Compound, Symmetry, Case, Method, Calculated band gap [eV], experimental value
Ge₂As₂Te₅, "P3̄m1, #164", -, r2SCAN+rVV10, 0.00, -
Th3P4-type Th₃Sb₄, -, -, HSE06, 0.24, -
α-V2O5, Pmmn, -, DD-r2SCANH, 3.73, "optical gap = 2.38 eV (orthorhombic layered (Pmmn), optical reflectance)"
Na₂PtS₂ (sodium platinum sulfide), "Immm, #71", -, HSE06, 1.79, -
ZnBe₂CrN₄ (zinc beryllium chromium nitride), "Pmn2₁, #31", -, GW (G0W0@r2SCAN), 2.50, -
K-Na-Sr-Sn compound KNaSrSn, "F4̄3m, #216", -, HSE06, 1.22, -
Rb2LiScSb2, Pccm, -, HSE06, 1.48, -
La₂Cu₂O₅ (lanthanum copper oxide), "P4₂/m, #84", -, r2SCAN, 1.02, -
PbCO₃ (lead(II) carbonate), "R3̄c, #167", -, PBE0, 5.22, PbCO3 (Pnma): band gap = 4.4 eV
BiIrS (bismuth iridium sulfide), "Pca2₁, #29", -, HSE06, 1.26, -
RbTl₄Br₅ (rubidium thallium bromide), "Immm, #71", -, HSE06, 3.23, -
CsNaCdTe₂ (cesium sodium cadmium telluride), "Cccm, #66", -, HSEsol, 2.41, -
Ba2SeBr3, P-1, -, HSE06, 3.07, -
MgB₄ (magnesium tetraboride), "Pnma, #62", -, HSE06, 0.67, -
Rb₂HgO₂ (rubidium mercury oxide), "I4/mmm, #139", start: r²SCAN, GW (G0W0@r2SCAN), 4.39, -
TiBr₃ (titanium(III) bromide), "P6₃/mcm, #193", -, r2SCAN+rVV10, 0.30, -
K₂BeZnP₂ (potassium beryllium zinc phosphide), "P6̄m2, #187", -, r2SCAN+rVV10, 0.90, -
LiLaSiO4, I-4, -, HSE06, 6.74, -
Zr2TiO3S3, P31m, -, HSE06, 2.16, -
KReCl₆ (potassium rhenium chloride), "P4₂/m, #84", -, PBE, 0.00, -
Sc₃ZrAl₂Si₄ (scandium zirconium aluminum silicide), "Amm2, #38", -, r2SCAN, 0.00, -
KNaPdC₂ (potassium sodium palladium carbide), "P3m1, #156", -, r2SCAN, 1.30, -
Li₉MoTc₇O₃₂ (lithium molybdenum technetium oxide), "Amm2, #38", -, HSE06, 3.85, -
Sr₆N₃H₂I, "P3̄m1, #164", -, HSE06, 2.82, -
Ba2SrUO6, P21/c, -, HSE06, 4.17, -
FeF2, C2/m, -, r2SCAN+U, 2.84, -
KMg₄AsP₂, "R3̄m, #166", -, HSE06, 2.05, -
BaLa₂U₂O₁₀ (barium lanthanum uranium oxide), "R3̄m, #166", -, r2SCAN, 1.77, -
CaSO₄ (anhydrous calcium sulfate), "Cmcm, #63", -, r2SCAN, 6.33, -
La-Co-Al compound LaCo₂Al₉, "P6/mmm, #191", -, r2SCAN, 0.00, -
CuSbSe2, Cmc21, -, HSE06, 0.89, "CuSbSe2 (phase not stated): band gap = 1.1 eV (direct, p-type)"
La2IrAs2, P63/mmc, -, r2SCAN, 0.00, -